CsMo2O8V (space group P-3), Nb_Mo center, 1 in 6 / r²SCAN0 (remark: doubtful) / calculated maximum gap around the Fermi energy 2.062 eV
Bi3Sr5 (space group P6_3/mcm), Ba_Sr center (3-fold site), 1 in 20 / DFT (PBEsol) / density of states within about 0.4 eV of the Fermi energy 0.330 states/eV per atom
ordered In0.5Ga0.5Te, Ni_In center in a sheet, 1 in 9 / DFT (PBEsol) (remark: doubtful: the moment doesn't fit the electron count, so bands are partly filled on this k-mesh) / calculated maximum gap around the Fermi energy 0.533 eV / calculated E_LUMO − E_HOMO 0.000 eV
Al4As3In2P3 (space group P3m1), Ga_In center (next to 3 As and 1 P), 1 in 8 / hybrid DFT (HSE06) / substitutional energy -0.5 eV
AlGaPtSc (space group Cmc2_1), (010) face, 9.7 Å film / optB88-vdW / vacuum work function 3.7 eV
Mo3S6Se2V (space group Pm), neutral v_Se center (next to 1 Mo and 2 V), 24-atom cell / TPSS (remark: doubtful: the average over energy may be far from the value at the Fermi level itself, and can even change the other way) / density of states within about 0.4 eV of the Fermi energy 0.226 states/eV per atom
CdMgO6Zn4 (space group P3), neutral Cd_Zn center (site 2 of 2), 36-atom cell, from the pure elements / AM05 (remark: doubtful: it includes the strain energy of another functional's geometry) / defect formation enthalpy ΔHf 1.4 eV
ordered GaSe0.125S0.875 (space group Cm) / PET-MAD-S 1.6+D3(BJ) (machine-learned potential) / Voigt–Reuss–Hill shear modulus 22.12 GPa / Hill Young's modulus EH 55.65 GPa / highest Γ-point phonon frequency of the simulation cell 376.3 cm⁻¹ / ΔH_mix relative to GaSe (P-6m2) and GaS (P-6m2) 3.625 meV atom⁻¹ / Poisson's ratio (Hill) 0.258
MgMoZr2 (space group P4/mmm), (110) face, 9.6 Å film / HSE12s / vacuum work function 4.1 eV
InPt9Ti2 (space group P4/mmm), neutral V_Pt center (site 3 of 4), 24-atom cell, from the pure elements / hybrid DFT (HSE06) (remark: doubtful: it includes the strain energy of another functional's geometry) / defect formation enthalpy ΔHf 2.4 eV
NTiZr (space group C2/m), (010) face, 6.3 Å film / DFT (PBEsol) / density of states within about 0.2 eV of the Fermi energy 0.959 states/eV per atom
CuHfPdTi (space group P4mm), (110) face, 4.5 Å film / DFT (PBEsol) / vacuum work function 4.1 eV
Al2Ta3 (space group P4/mbm), (100) face, 10.4 Å film / DFT (LDA) (remark: doubtful: it includes the strain energy of another functional's geometry) / surface energy 2.9 J m-2
Cu3Si2 (space group R-3m), (10-11) face, 6.9 Å film / hybrid DFT (HSE06) / vacuum work function 4.4 eV
W2Ni3IrCo2 (space group Pm) / DFT (r2SCAN) / Voigt–Reuss–Hill shear modulus 118.8 GPa / Hill Young's modulus EH 314.4 GPa / highest Γ-point phonon frequency of the simulation cell 281.2 cm⁻¹ / Poisson's ratio (Hill) 0.323 / longitudinal wave speed cL in a polycrystal 5.561 km/s / transverse elastic wave velocity in the polycrystal 2.841 km/s
rock-salt GaN (space group Fm-3m), (110) face, 13.4 Å film / optB88-vdW (remark: doubtful: it includes the strain energy of another functional's geometry) / surface energy 1.8 J m-2
Au6Ag2Zn3 (space group C2/m), Hg substituting for Ag, 1 in 6 / DFT (r2SCAN) / substitutional energy 0.4 eV
AsFeO4 (space group P-1), Mn_Fe center, 1 in 10 / DFT (r2SCAN) / net spin magnetization integrated over the cell 1 Bohr magnetons / largest atomic spin magnetic moment 3.955 Bohr magnetons
Cl6Rb2Tc (space group Fm-3m), neutral V_Rb center, 36-atom cell / DFT (r2SCAN) / mean outward displacement of first-shell atoms from the defect site -0.023 Å / displacement d_max of the most displaced host atom 0.092 Å
Sc7Y3, (100)-oriented slab, about 8 Å thick ({110} on the underlying cubic axes), with Zr for the outermost Sc / hybrid DFT (HSE06) / calculated E_gap 0.0 eV
CuHg2BS4 (space group I-4), (100) surface, 10.9 Å film / DFT (r2SCAN) / calculated direct band gap 0.908 eV
CuIn2Se3Cl (space group P1), neutral Cu vacancy, 35-atom cell, from the pure elements / r²SCAN+rVV10 (remark: doubtful: it includes the strain energy of another functional's geometry) / defect formation enthalpy ΔHf 1.0 eV
HfTaS3Se (space group Pm), sheet, 3 layers / r²SCAN+D3(BJ) / density of states within about 0.2 eV of the Fermi energy 0.373 states/eV per atom
CuOSeY (space group P4/nmm), Ni_Cu center, 1 in 8 / hybrid DFT (HSE06) (remark: doubtful) / calculated maximum gap around the Fermi energy 2.191 eV; vs lab value: undoped CuOSeY (tetragonal, P4/nmm): optical gap 2.58 eV (powder, direct, diffuse reflection)
IrCo3Ag3Cu (space group P-4m2) / PBEsol+DMFT / max. long-lived d moment (PM state) 1.731 Bohr magnetons / max. d-shell μ_inst 1.909 Bohr magnetons
LaNiSb (space group P6_3/mmc) / DFT (PBEsol) / volume per atom 23 Å^3/atom
chalcopyrite As2CdSn (space group I-42d) / DFT (r2SCAN) / cell length a 6.147 Å / length of lattice vector c 12.03 Å; vs lab value: a = 6.09, c = 11.94 Å
InO4Ta (space group C2/m), (001) face, 13.2 Å film / hybrid DFT (HSE06) / calculated E_gap 4.0 eV
F6GaNb, (001)-oriented slab, about 13 Å thick (on the ordered crystal's own axes), with Cl for the outermost F / WC / E_vac − E_CBM 4.3 eV
AlNNbTi (space group P-6m2) / hybrid DFT (HSE06) (remark: doubtful: it includes the strain energy of another functional's geometry) / ΔHf -1.1 eV/atom
In7P3As4 (space group R3m), neutral P vacancy (site 1 of 3), 42-atom cell, from the pure elements / DFT (PBEsol) (remark: doubtful) / defect formation enthalpy ΔHf 2.3 eV
ordered CdS0.4Se0.6 (space group R3m), (11-20) face, 6.3 Å film / HISS / calculated direct band gap 2.826 eV